Simulation summary

At the PBE level, LaAl2Ge2 (P-3m1) shows a volume per atom of 23.1 Å³/atom. When it is measured, the volume is 22.43 Å³/atom (diffraction).